## tetragonal AgCdLiS4Si [I-4, no. 82]
Hartree-Fock results
volume per atom: 23.6 Å³ per atom

## tetragonal N4Sc2SnZn [I-4, no. 82]
DFT-LDA results
volume per atom: 13.4 Å³ per atom

## trigonal CdMgO3Zn [P3m1, no. 156], (0001) in-plane biaxial strain of -1%
r2SCAN meta-GGA results
volume per atom: 13.1 Å³ per atom

## AlCTi2 MAX phase
rMS-RPBEl results
volume per atom: 14.0 Å³ per atom

## Nb6Cr [C2/m]
r2SCAN+rVV10 results
volume per atom: 17.0 Å³ per atom

## ilmenite-type sodium manganese trichloride, (11-20) in-plane biaxial strain of -3%
r2SCAN meta-GGA results
volume per atom: 22.5 Å³ per atom
measured: unstrained NaMnCl3 (R-3): volume = 23.36 Å³/atom (diffraction)

## Al2In2PAs3 [C2/m]
HSE06 hybrid DFT results
volume per atom: 19.9 Å³ per atom

## monoclinic AlCuSe3Zn [Cm, no. 8]
HSE06 hybrid DFT results
volume per atom: 22.4 Å³ per atom

## LuTaSe4 [C2/c]
HSE06 hybrid DFT results
volume per atom: 24.2 Å³ per atom

## HfScB4 [P6/mmm], 2 + 2 superlattice
GGA-PBEsol results
volume per atom: 9.8 Å³ per atom

## MgRh2NiC [P4/mmm], -0.8% biaxial strain in the (110) plane
r2SCAN meta-GGA results
volume per atom: 12.2 Å³ per atom

## Mg2Zn3STe4 [R3m]
HSE06 hybrid DFT results
volume per atom: 28.9 Å³ per atom